According to r2SCAN meta-GGA, SrCd<sub>2</sub>P<sub>2</sub> (P-3m1, trigonal) has a density of 5.176 g/cm³, a mean distance to the nearest neighbour of 2.740 Å, a lattice constant a of 4.358 Å, a lattice constant c of 7.302 Å and a mean distance from the P site to its 7 nearest neighbours of 2.870 Å. In the lab, SrCd2P2 (P-3m1) shows a = 4.338 Å (powder, Guinier X-ray diffraction).

According to r2SCAN meta-GGA, Rb2NaNiF6 (Fm-3m) has a density of 4.240 g/cm³, a mean distance to the nearest neighbour of 2.136 Å, a lattice constant a of 8.312 Å and a mean distance from the Na site to its 6 nearest neighbours of 2.271 Å. When it is measured, a = 8.37 Å (powder).

At the r2SCAN meta-GGA level, Cu<sub>2</sub>Au<sub>3</sub>Sn (Cmmm, orthorhombic) shows a density of 14.05 g/cm³, a mean distance to the nearest neighbour of 2.743 Å, a lattice constant a of 4.196 Å, a lattice constant b of 12.38 Å, a lattice constant c of 3.807 Å and a mean distance from the Au site to its 12 nearest neighbours of 2.862 Å.

According to r2SCAN meta-GGA, Cu<sub>2</sub>ZnGeSTe<sub>3</sub> (Amm2, orthorhombic) has a density of 5.657 g/cm³, a mean distance to the nearest neighbour of 2.406 Å, a lattice constant a of 8.362 Å, a lattice constant b of 8.262 Å and a lattice constant c of 11.56 Å.

At the r2SCAN meta-GGA level, Ga<sub>6</sub>O (R-3m, rhombohedral) shows a density of 5.049 g/cm³, a mean distance to the nearest neighbour of 2.100 Å, a lattice constant a of 7.337 Å, a lattice constant c of 18.38 Å and a mean distance from the Ga site to its first shell of neighbours of 2.479 Å.

At the r2SCAN meta-GGA level, NbW<sub>4</sub>CrN<sub>6</sub> (P-6m2, hexagonal) (magnetic moments reversed on every other (10-10) plane) shows a density of 12.95 g/cm³ and a mean distance to the nearest neighbour of 2.141 Å.

According to DFT (PBEsol), RhCoInAl (F-43m, cubic) has a density of 9.016 g/cm³, a mean distance to the nearest neighbour of 2.629 Å, a lattice constant a of 6.070 Å and a mean distance from the In site to its 8 nearest neighbours of 2.629 Å.

At the r2SCAN meta-GGA level, Rh<sub>3</sub>Ni<sub>3</sub>Cu (Cm, monoclinic) shows a density of 10.58 g/cm³, a mean distance to the nearest neighbour of 2.544 Å, a lattice constant a of 8.542 Å, a lattice constant b of 2.627 Å, a lattice constant c of 7.697 Å and a β of the conventional cell of 94.86 °.